First-principles data

compound  symmetry  method  remark  calculated electronic band gap [eV]  experiment
cadmium gallium selenide (Cd2Ga2Se5)  P21  DFT-HSE06  -  2.21  -
titanium oxide (Ti3O5)  C2/m  r²SCAN+U  -  0.55  band gap 0.3 eV (single crystal, 295 K, onset of optical conductivity from polarized reflectivity)
H2S5  C2/c  r²SCAN+D4  -  2.77  -
Cu2GaAlTe4  I-4  DFT-HSE06  -  1.57  Cu2GaAlTe4 (alloy, I-42d): band gap 1.65 eV (film, optical absorption)
Li3BP2O8  P-1  DFT-HSE06  -  8.28  -
SrZn(CO3)2  R-3  DFT-HSE06  -  6.13  -
CuPt-ordered GaAlAs2  -  DFT-HSE06  -  1.77  -
Sr2(O2)F2  C2/m  DD-r²SCANH with spin-orbit coupling  -  7.57  -
Ti2TaMo2  R-3m  DFT-r2SCAN  -  0.00  -
antiperovskite Mg3AsN  Pm-3m  DFT-HSE06  -  2.31  -
samarium tungsten nitride (Sm2WN4)  Fddd  DFT-HSE06  4f levels left out  2.15  -
AgIn3P2Te2  P-4m2  GW (G0W0 from r²SCAN)  -  0.72  -
potassium mercury tin telluride (K2HgSnTe4)  I-42m  DFT-HSE06  -  1.18  -
rock-salt LiCl  Fm-3m  r²SCAN+rVV10  -  7.33  band gap 9.4 eV (NaCl structure)
orthorhombic GdAlO3  -  DFT-r2SCAN  -  4.82  optical gap 7.08 eV (host exciton energy)
brownmillerite Sr2In2O5  Ima2  r²SCANh  -  2.22  -
MgZn2Te3  Cc  QSGW  -  3.40  -
ZnPtTeO6  P-31c  DFT-HSE06  -  3.36  -
rhombohedral BiAlO3  R3c  r²SCANh  -  4.21  -
PdCrO4  Cmmm  DFT-HSE06  -  1.47  -
MgHfO3  R3c  DD-r²SCANH with spin-orbit coupling  -  8.23  -
magnesium vanadium nitride (Mg2VN3)  Cmc21  r²SCANh  -  2.96  -
CaPdBi  Pnma  DFT-r2SCAN  -  0.00  -
GaSiO3  P-31m  DFT-r2SCAN  -  4.34  -